First-principles data

Compound; Space group; System; Method; Remark; Result; lab value
Ti₂F₃Br₃; Amm2, No. 38; -; r2SCAN+D3(BJ); doubtful; m_h* (harmonic average over directions) 1.337 m0; -
CuGa₂SbSe₂; I4̄m2, No. 119; -; AM05; -; computed E_gap 0.00 eV; -
Sn₃Te₂Se; R32, No. 155; -; r²SCAN; -; volume per atom 30.5 Å³ per atom; -
Sc₄PbTe₃; Pm3̄m, No. 221; -; GAM; -; formation energy per atom -0.37 eV per atom; -
NiSn₂P₃; Cm, No. 8; -; LDA; -; formation energy per atom -0.14 eV per atom; -
In2Au2Sn; P3m1; -; PET-MAD-S 1.6 (machine-learned potential); without LO-TO splitting; ω_max(Γ) 131 cm^-1; -
cubic SrNbO₃; -; -; PBEsol; -; volume per atom 13.0 Å³ per atom; SrNbO3 (Pnma): volume = 13.07 Å³/atom (diffraction)
CrNi₆Sb; P4/mmm, No. 123; +0.8% uniaxial deformation along [110]; r²SCAN; -; net magnetic moment μ 0.35 μ_B/atom; -